Calculated properties

Formula; Space group; Case; Method; Remark; Result; lab value
orthorhombic ordered Ge0.75Si0.25; Pmmn, no. 59; -; hybrid DFT (HSE06); -; "calculated widest gap near the Fermi level 0.935 eV; calculated gap between filled and empty levels 0.935 eV"; -
tetragonal Sr2TeH2; I4/mmm, no. 139; Se replacing Te (Se(Te)), 1 of 9 replaced; hybrid DFT (HSE06); -; "calculated widest gap near the Fermi level 2.416 eV; calculated gap between filled and empty levels 2.416 eV"; -
triclinic Cs2GeSe4; P-1, no. 2; neutral vacancy on the Cs sublattice (V(Cs)) (site 1 of 2), supercell of 28 atoms; rev-vdW-DF2; -; "calculated widest gap near the Fermi level 1.367 eV; calculated gap between filled and empty levels 0.000 eV"; -
tetragonal CsAgBr2Cl; I4/mmm, no. 139; neutral vacancy on the Ag sublattice (V(Ag)) (next to 4 Br and 2 Cl), supercell of 30 atoms; PBEsol+D3(BJ); -; "calculated widest gap near the Fermi level 2.091 eV; calculated gap between filled and empty levels 0.000 eV"; -
tetragonal Cs2US4; I4/mmm, no. 139; Nb replacing U (Nb(U)), 1 of 5 replaced; hybrid DFT (HSE06); doubtful: the k-mesh, or the interpolation on it, may be too coarse; calculated widest gap near the Fermi level 0.989 eV; -
tetragonal ScGa3Al2N6; P-4m2, no. 115; neutral vacancy on the Al sublattice (V(Al)), supercell of 48 atoms; hybrid DFT (HSE06); doubtful; calculated widest gap near the Fermi level 1.422 eV; -
MgCdSSe; P3m1; -; TM; -; "calculated widest gap near the Fermi level 1.887 eV; calculated gap between filled and empty levels 1.887 eV"; -
rhombohedral Tl2Cr2PbO8; R-3m, no. 166; neutral vacancy on the O sublattice (V(O)) (site 1 of 2), supercell of 26 atoms; r²SCAN+rVV10; -; "calculated widest gap near the Fermi level 1.244 eV; calculated gap between filled and empty levels 0.000 eV"; -
K2Li2ZrTe4; C222; Nb substituting for Zr, 1 in 4; HISS; doubtful; calculated widest gap near the Fermi level 1.758 eV; -
Pb7SnS8; I4/mmm; Ag substituting for Pb (site 1 of 2), 1 in 14; hybrid DFT (HSE06); -; "calculated widest gap near the Fermi level 0.243 eV; calculated gap between filled and empty levels 0.000 eV"; -
orthorhombic La2OS2; Ibam, no. 72; neutral vacancy on the S sublattice (V(S)), supercell of 30 atoms; SCAN+rVV10; doubtful: the moment doesn't fit the electron count, so bands are partly filled on this k-mesh; "calculated widest gap near the Fermi level 1.630 eV; calculated gap between filled and empty levels 0.000 eV"; -
Rb2LiInF6; Fm-3m; Sr substituting for Rb, 1 in 8; hybrid DFT (HSE06); doubtful: the moment doesn't fit the electron count, so bands are partly filled on this k-mesh; "calculated widest gap near the Fermi level 7.144 eV; calculated gap between filled and empty levels 0.000 eV; net spin moment of the cell 0.750 μB; largest spin moment on one atom 0.036 μB"; -
BaPbSn2O6; Pmm2; -; DD-PBE0; -; "calculated widest gap near the Fermi level 3.065 eV; calculated gap between filled and empty levels 3.065 eV"; -
In3PAs2; Pm; Ga substituting for In (site 4 of 6), 1 in 12; DFT (r2SCAN); -; "calculated widest gap near the Fermi level 0.359 eV; calculated gap between filled and empty levels 0.359 eV"; undoped In3PAs2 (alloy, F-43m): band gap = 0.7 eV (0 K, transmission edge and photoluminescence)
ordered Zr0.75Ti0.25S2; -; neutral vacancy on the S sublattice (V(S)) (next to 3 Zr) in a sheet, supercell of 36 atoms; DFT (r2SCAN); doubtful: the moment doesn't fit the electron count, so bands are partly filled on this k-mesh; "calculated widest gap near the Fermi level 1.280 eV; calculated gap between filled and empty levels 0.000 eV"; -
aluminum arsenide; -; -; hybrid DFT (HSE06); -; "calculated widest gap near the Fermi level 2.173 eV; calculated gap between filled and empty levels 2.173 eV"; band gap = 2.16 eV (cubic, indirect)
rhombohedral In7Te10; R32, no. 155; Ni replacing Te (Ni(Te)) (site 5 of 5), 1 of 20 replaced; DFT-PBEsol; -; "calculated widest gap near the Fermi level 0.385 eV; calculated gap between filled and empty levels 0.385 eV"; -
CaGa2O4; Fd-3m; neutral Ca vacancy, 28-atom cell; r²SCAN+D3(BJ); -; "calculated widest gap near the Fermi level 2.341 eV; calculated gap between filled and empty levels 0.423 eV"; -
triclinic BaVSnF6; P1, no. 1; neutral vacancy on the F sublattice (v(F)) (site 6 of 6), supercell of 27 atoms; DFT (r2SCAN); -; "calculated widest gap near the Fermi level 1.009 eV; calculated gap between filled and empty levels 0.028 eV"; -
rutile (titanium dioxide); -; Br replacing O (Br(O)), Br doping level: 6.25%; BLYP; -; "calculated widest gap near the Fermi level 2.098 eV; calculated gap between filled and empty levels 0.000 eV"; undoped TiO2 (rutile, P42/mnm): band gap = 3.1 eV (nominal reported gap)
trigonal CsRhSe2; P-3m1, no. 164; -; hybrid DFT (HSE06); -; "calculated widest gap near the Fermi level 1.835 eV; calculated gap between filled and empty levels 1.835 eV"; -
AgCd2TlS4; I-42m; Cl substituting for S, 1 in 16; hybrid DFT (HSE06); doubtful: a missing or small moment may come from starting with too little spin, or none; "calculated widest gap near the Fermi level 0.762 eV; calculated gap between filled and empty levels 0.000 eV"; -
triclinic ordered W0.25Mo0.75Se0.75Te1.25; P1, no. 1; -; hybrid DFT (HSE06); -; "calculated widest gap near the Fermi level 1.143 eV; calculated gap between filled and empty levels 1.143 eV"; -
wurtzite cadmium selenide; P63mc, no. 186; -; DD-PBE0; -; "calculated widest gap near the Fermi level 1.309 eV; calculated gap between filled and empty levels 1.309 eV"; band gap = 1.74 eV (300 K)
orthorhombic Zr2TiGeO8; C222, no. 21; Hf replacing Ti (Hf(Ti)), 1 of 4 replaced; DFT (r2SCAN); -; "calculated widest gap near the Fermi level 3.304 eV; calculated gap between filled and empty levels 3.304 eV"; -
monoclinic Mg2Zn4S3Se3; Cm, no. 8; neutral S antisite on the Se site (S(Se)) (next to 4 Zn), supercell of 48 atoms; DD-RSH-CAM; -; "calculated widest gap near the Fermi level 3.459 eV; calculated gap between filled and empty levels 3.459 eV"; -
orthorhombic Ca2MgO3; Immm, no. 71; -; HSEsol; -; "calculated widest gap near the Fermi level 5.725 eV; calculated gap between filled and empty levels 5.725 eV"; -
monoclinic Sr2CrNbO6; C2/m, no. 12; F replacing O (F(O)) (5-fold site), 1 of 18 replaced; N12; not the ground state; "calculated widest gap near the Fermi level 0.506 eV; calculated gap between filled and empty levels 0.000 eV"; undoped Sr2CrNbO6 (Fm-3m): band gap = 2.36 eV (diffuse reflectance)
monoclinic Sc3In2AlN6; P2/m, no. 10; -; revPBE0; -; "calculated widest gap near the Fermi level 2.842 eV; calculated gap between filled and empty levels 2.842 eV"; -
orthorhombic MgCd2SeTe2; Imm2, no. 44; Ga replacing Cd (Ga(Cd)) (next to 2 Se and 2 Te), 1 of 10 replaced; hybrid DFT (HSE06); -; "calculated widest gap near the Fermi level 1.377 eV; calculated gap between filled and empty levels 0.000 eV"; -
rhombohedral ZnMn3O7; R-3, no. 148; -; vdW-DF-cx; not the ground state; "calculated widest gap near the Fermi level 0.853 eV; calculated gap between filled and empty levels 0.853 eV"; -
monoclinic As2SSe2; C2/m, no. 12; Cl replacing Se (Cl(Se)) (3-fold site), 1 of 12 replaced; M08-HX; doubtful: a hybrid seldom loses a moment, so this one has probably kept a false state from its start; "calculated widest gap near the Fermi level 2.022 eV; calculated gap between filled and empty levels 0.000 eV; net spin moment of the cell 0.000 μB; largest spin moment on one atom 0.000 μB"; undoped As2SSe2 (amorphous): optical gap = 1.94 eV